We ran HISS on TiNiAl (P63/mmc) and found that its volume is 13.4 Å³ per atom. When CsYSnCl6 (P312) (-2.25% biaxial strain in the (0001) plane) is calculated with DFT-PBEsol, the volume is 36.3 Å³ per atom. When RhPSe (P213) is calculated with r2SCAN+rVV10, the volume is 16.3 Å³ per atom. We ran DFT (LDA) on SnSi5 (Imm2) (-1.5% uniaxial strain along [001]) and found that its volume is 21.7 Å³ per atom. Experimentally, Lu2Si2O7 (C2/m) at ambient pressure has a volume of 12.51 Å³/atom (293 K, diffraction). We ran PBE0-1/3 on Lu2Si2O7 (C2/m) (at 16 GPa) and found that its volume is 11.4 Å³ per atom. When BePbSb2 (I-42d) (+2% biaxial strain in the (100) plane) is calculated with DFT-r2SCAN, the volume is 30.0 Å³ per atom. As measured, AuSn (P63/mmc) has a volume of 22.35 Å³/atom (diffraction). When AuSn (P6/mmm) is calculated with DFT-HSE06 (remark: doubtful: it relaxed to a cell whose proportions differ from the given one's by over 8%), the volume is 24.3 Å³ per atom. When NaPd2H (Fd-3m) is calculated with DFT-r2SCAN, the volume is 15.9 Å³ per atom.